- tetragonal magnesium zinc oxide MgZnO2 in I41/amd, lattice parameters set to MgNiO2 values: HSEsol theoretical band-gap energy 4.14 eV [experiment: MgZnO2 (alloy, P63mc): band gap 4.5 eV (film)]
- MgIn2SeSTe2 in P1: HLE17 theoretical band-gap energy 1.61 eV
- TlSe-type GaInTe2, at p = 4 GPa: HSE06 theoretical band-gap energy 0.00 eV
- orthorhombic In3P2N in Imm2: optB88-vdW theoretical band-gap energy 0.00 eV
- orthorhombic intermetallic Cu3Ni3Sn2 in Fmmm, (100) in-plane biaxial strain of +3%: r2SCAN theoretical band-gap energy 0.00 eV
- HgZn4S5 in I-4, -0.8% biaxial strain in the (001) plane: PBEsol theoretical band-gap energy 1.40 eV
- orthorhombic cadmium magnesium sulfide CdMgS2 in Pmn21, +2.4% [001] uniaxial strain, lateral dimensions fixed: HSE06 theoretical band-gap energy 2.90 eV
- solid hydrogen peroxide (HO), biaxially strained by +2.4% in the (110) plane, cell otherwise fixed: rVV10 theoretical band-gap energy 4.32 eV